ZrNiSi (space group C2/m)
functional: SevenNet-0 (machine-learned potential)
G_Hill: 37.70 GPa
Hill-averaged Young's modulus: 104.6 GPa
ν_VRH: 0.388
polycrystalline P-wave velocity: 5.638 km s⁻¹
polycrystalline transverse sound velocity: 2.414 km s⁻¹
Debye temperature from elastic constants: 327.7 K

Be4CdTe5 (space group I-4m2, #119)
functional: PET-OMat-S (machine-learned potential)
atomic volume: 25.1 Å³/atom

PbS2Se3Zn4 (space group R3m, #160)
functional: LDA
hole effective mass (harmonic mean over directions): 0.358 m_e

ZrIr2Li (space group P4/mmm)
functional: HSE06
c33: 221.9 GPa
c44: 94.00 GPa
ν_VRH: 0.344
polycrystalline P-wave velocity: 4.500 km s⁻¹
polycrystalline transverse sound velocity: 2.197 km s⁻¹
Debye temperature from elastic constants: 298.0 K

anti-ReO3 tricopper nitride, (110) biaxial strain, ε∥ = +2.4%, ε⊥ = 0
functional: PBEsol
softest optical mode frequency at q = 0 (negative if unstable): 82.30 cm⁻¹

C4HfNb3 (space group Pm-3m, #221)
functional: PET-OMat-S (machine-learned potential)
bulk modulus B: 271 GPa

InMnPd2 (space group Fm-3m, #225)
functional: WC
mean density of states in a window of roughly ±0.2 eV centred on EF: 0.481 states/eV per atom
mean carrier speed at the Fermi energy: 7.018 10⁵ m/s
DOS spin polarization near EF: -21.87 %
largest single-site spin moment (m_max): 3.969 μ_B
observed: ordered moment 4.3 μB (powder, for Mn, neutron diffraction)

LaRh2Si2C (space group I4/mmm)
functional: MACE-MPA-0 (machine-learned potential)
enthalpy of formation: -0.87 eV atom⁻¹

InLuO6Zn3 (space group R3m, #160)
functional: r2SCAN
enthalpy of formation: -2.05 eV atom⁻¹

As2CdMgP2Sn2 (space group P1, #1), uniaxial strain ∥ [100]: +1.5%
functional: HSEsol
remark: without LO-TO splitting
ω_max(Γ): 360 cm⁻¹

CuMnN (space group P4/nmm, #129), at p = 12 GPa
functional: PBEsol
remark: without LO-TO splitting
ω_max(Γ): 554 cm⁻¹

Al4P3Sb (space group R3m, #160)
functional: optB88-vdW
calculated direct band gap: 0.682 eV

B4Ca2Fe4NO (space group Cmmm, #65)
functional: r2SCAN
atomic volume: 10.6 Å³/atom

AlF9Sc2 (space group P-3m1, #164), (0001) in-plane biaxial strain of -0.8%
functional: LDA
ΔE vs. the undeformed cell: 0.675 meV per atom
avg. in-plane stress (+ = tension): -0.924 GPa

FeCo2Sb (space group I4/mmm), -1% biaxial strain in the (001) plane
functional: PBEsol
remark: without LO-TO splitting
ω_max(Γ): 244 cm⁻¹

SrCuGe (space group P63/mmc), +1.6% biaxial strain in the (11-20) plane
functional: LDA
calculated band gap: 0.00 eV

Sr2CuO3 (space group Immm), +2% biaxial strain in the (010) plane
functional: PBEsol
softest optical mode frequency at q = 0 (negative if unstable): 113.9 cm⁻¹

CdGeSe4Zn (space group I-4, #82)
functional: PBEsol
remark: without LO-TO splitting
ω_max(Γ): 276 cm⁻¹

AuLa3S6 (space group P-1, #2), (001) in-plane biaxial strain of -3.6%
functional: HSE06
remark: without LO-TO splitting
ω_max(Γ): 371 cm⁻¹

InNSc2 (space group C2/m, #12)
functional: r2SCAN
a-axis lattice constant: 5.663 Å
lattice parameter b: 3.271 Å
unit cell dimension c: 7.629 Å
volumetric mass density: 5.305 g cm⁻³
mean NN distance: 2.460 Å
mean interatomic distance between nitrogen and its 6 nearest neighbouring atoms: 2.238 Å

zircon-type ScAsO4 (space group I41/amd)
functional: r2SCAN
atomic volume: 11.6 Å³/atom

magnesium orthogermanate (Mg2GeO4) (space group Cmc21, #36)
functional: MACE-MPA-0+D3(BJ) (machine-learned potential)
enthalpy of formation: -2.49 eV atom⁻¹

BeTe (space group F-43m), -0.75% uniaxial strain along [001]
functional: PBEsol
ΔE vs. the undeformed cell: 0.349 meV per atom
axial stress under uniaxial loading (tensile positive): -0.581 GPa

Fe3Zn (space group R-3m, #166)
functional: LDA
mean density of states in a window of roughly ±0.4 eV centred on EF: 1.027 states/eV per atom
DOS spin polarization near EF: -8.70 %
largest single-site spin moment (m_max): 2.284 μ_B